Crystal; Symmetry; Case; Theory; Calculated band gap [eV]; measured
Li4TaO4F; C2/m; -; HSE06; 4.5; -
ThNTe; I4/mmm; -; r2SCAN+rVV10; 0.1; -
ordered Mg0.5Zn0.5F2; Cmmm; -; GW (G0W0 from r2SCAN); 9.9; -
BiMnSbO6; P312; -; r2SCAN+U; 1.6; -
Li2WO4; I-42d; -; GW (G0W0 from r2SCAN); 7.9; Li2WO4 (R-3): optical gap 4.1 eV (direct allowed Tauc fit, UV-Vis Kubelka-Munk Tauc plot)
scheelite-type NaBiW2O8; I-4; -; HSE06; 4.2; NaBiW2O8 (alloy, I41/a): band gap 3.47 eV (optical absorption)
ThSiS; I4/mmm; -; r2SCAN+rVV10; 0.0; -
RuSi4P4; P1; start: r²SCAN; GW (G0W0 from r2SCAN); 2.0; optical gap 1.9 eV (at an unstated temperature, by diffuse reflectance)
C11H9O10; R3; -; DD-r2SCANH; 8.3; -
LuYAl2O6; R3; -; GW (G0W0 from r2SCAN); 8.1; -
InCl; Cmcm; -; TASK; 2.2; -
Li2BaI4; P4/nbm; -; HSE06; 5.0; -
PbTh3Si4O16; P-4m2; -; HSE06; 1.8; -
LiAl3Ti2O9; P-3; -; r²SCAN; 3.8; -
Rb2GeTeO6; R3; -; HSE06; 4.6; -
WAs2; C2/m; -; r2SCAN+rVV10; 0.0; -
Na2TiTeO6; P-31c; -; HSE06; 4.0; -
ZnAl2O4 spinel; -; -; DD-r2SCANH with spin-orbit coupling; 7.8; -
alpha-CaSiN2; -; -; HSE06; 4.9; optical gap 4.16 eV (orthorhombic, powder, diffuse reflection spectrum)
Pb2SCl2; P-3m1; -; HSE06; 2.3; -
Rb3Cu3As2; I-43m; -; HSE06; 0.6; -
Cs2CuNbTe4; C2; -; HSE06; 1.6; -
B2 HfIr; -; -; PBE; 0.0; -
Li2ZrCl6; R-3; -; HSE06; 4.8; -